Computed values

Calculations on vacancy-ordered double perovskite cesium chlorostannate with DFT-r2SCAN yield a me* of 0.61 mₑ.
With HSE06@PBE, we obtain for orthorhombic ordered Ga0.75Al0.25P (Pmm2, no. 25) (-2% uniaxial deformation along [001]) a computed minimum direct energy gap of 2.134 eV.
Calculations on SrPbBr4 (P4/nmm) with r2SCAN+D3(BJ) (remark: doubtful) yield a mh* (harmonic average over directions) of 1.668 mₑ.
With DFT-r2SCAN, we obtain for C14 SrMg2 (P63/mmc) a formation energy from the elements of -0.1 eV/atom. Measurements on it find a formation enthalpy of -21.3 kJ/mol (Laves phase).
With DFT-r2SCAN, we obtain for HfVO4 (Pc) (no spin) (remark: doubtful: it includes the strain energy of another functional's geometry) an energy difference E − EFM (reference initialized as FM) of 442.4 meV per V atom.
Calculations on ScAu2FeO4 (C2/m) (+1% biaxial strain in the (001) plane) with SevenNet-0 (machine-learned potential) yield a V/N of 14 A^3/atom.
With DFT-PBE, we obtain for monoclinic hafnium(IV) oxide (P2_1/c, no. 14) (at a pressure of 3 GPa) a V/N of 12 A^3/atom. In the lab, HfO2 (P21/c) at ambient pressure shows a volume of 11.53 Å³/atom (diffraction).
Calculations on monoclinic TaFeO2S2 (P2/m, no. 10) with DFT-PBEsol yield a formation energy from the elements of -1.3 eV/atom.